Calculated properties

Calculations on Ni2AuIn (P4/mmm) with DFT (PBEsol) yield a bulk modulus of 171 GPa. With MACE-MPA-0 (machine-learned potential), we obtain for rhombohedral Si₄GePt₃ (R3, no. 146) a C11 of 114.5 GPa, a C12 of 97.63 GPa, a C13 of 69.84 GPa, a C33 of 118.5 GPa and a C44 of -79.08 GPa. Calculations on monoclinic AgAuS (P2₁/m, no. 11) (under biaxial strain of +2% in the (100) plane, other dimensions fixed) with r2SCANh yield a theoretical energy band gap of 1.05 eV. With DFT (PBEsol), we obtain for orthorhombic Ga₆P₂As₃Sb (Pmm2, no. 25) an enthalpy of formation of -0.29 eV atom⁻¹. Calculations on monoclinic Na₂Sn₂O₅ (C2/m, no. 12) with DFT (PBEsol) yield an electron band mass of 0.30 m_e. With rigid-ion Morse (force field), we obtain for triclinic Sr₂Si₃GeO₁₀ (P1̄, no. 2) (remark: without LO-TO splitting) a top zone-centre optical mode of 909 cm^-1. With DFT (PBEsol), we obtain for tetragonal Sb₃S₂ (I4/mmm, no. 139) a density of states within about 0.2 eV of the Fermi energy of 0.383 states/eV per atom. With r2SCAN+rVV10, we obtain for tetragonal Ta₄BN (I4̄m2, no. 119) (remark: doubtful: it includes the strain energy of another functional's geometry) an enthalpy of formation of -0.61 eV atom⁻¹. With r2SCAN+D3(BJ), we obtain for cubic Sr₃GeO₅ (P4̄3m, no. 215) (under 10 GPa pressure) a cell volume per atom of 15.1 Å³ per atom. With vdW-DF3-opt2, we obtain for orthorhombic SrP (Immm, no. 71) (at the lattice parameters of SrAs) (remark: without LO-TO splitting) a top zone-centre optical mode of 377 cm^-1. With HSE06 hybrid DFT, we obtain for CaIn4Sb2 (R-3m) a cell volume per atom of 28.1 Å³ per atom. With DFT (PBEsol), we obtain for CaTlSbBr2Cl4 (C2) a longitudinal sound velocity vl (polycrystalline) of 2.481 km/s, a vt (polycrystal) of 1.189 km/s and a Debye temperature derived from elastic moduli of 124.1 K. Measurements on LuVO4 (I41/a) at ambient pressure find a highest zone-centre phonon of 830 cm⁻¹ (Raman). Calculations on scheelite LuVO₄ (under 20 GPa pressure) with HSE12s (remark: without LO-TO splitting) yield a top zone-centre optical mode of 956 cm^-1. Experimentally, unstrained GaN (F-43m) has a highest zone-centre phonon of 552 cm⁻¹. Calculations on zinc blende GaN ((110) biaxial strain, ε = +3%) with r2SCAN meta-GGA (remark: without LO-TO splitting) yield a top zone-centre optical mode of 530 cm^-1. Calculations on monoclinic AuGaS₂ (Cc, no. 9) with DFT (PBEsol) (remark: without LO-TO splitting) yield a top zone-centre optical mode of 393 cm^-1. Calculations on rhombohedral Ba₂LaRuO₆ (R3̄, no. 148) (-1% uniaxial strain parallel to [112̄0]) with mTASK (remark: not the ground state) yield a net magnetization of 0.30 μB per atom.